First-principles data

Compound  Symmetry  Case  Functional  Volume [Å³/atom]  expt.
orthorhombic AlIn3SbP3  Pmm2, orthorhombic  -  HSE06 hybrid DFT  26.4  -
tetragonal Ni5SiAs  P4/mmm, tetragonal  -1% [001] uniaxial strain  HSE06 hybrid DFT  11.5  -
monoclinic GaBiO3  Cm, monoclinic  -  r2SCAN-L  13.2  -
trigonal Ti3S4Te2  P3m1, trigonal  -  r2SCAN+D3(BJ)  21.7  -
orthorhombic Y2BC3  Imm2, orthorhombic  -  r2SCAN meta-GGA  10.3  -
Ti4Zr4BiSb3  Amm2  -  HSEsol  20.5  -
Ba2CuO4  I4/mmm  -  WC  14.6  -
tetragonal Ni4CaGeP2  P4/mmm, tetragonal  -  DFT-LDA  13.2  -
tetragonal CuPt2W  P4/mmm, tetragonal  -0.75% (100) biaxial strain  EAM (force field)  14.6  -
ZnAgGaTe3  Cm  -  r2SCAN meta-GGA  30.0  -
Ca2La2CuAgP4  Cm  -  r2SCAN meta-GGA  24.5  -
monoclinic sodium antimony disulfide (NaSbS2)  C2/c, monoclinic  -  DFT (PBEsol)  23.0  NaSbS2 (P-1): volume 23.95 Å³/atom (diffraction)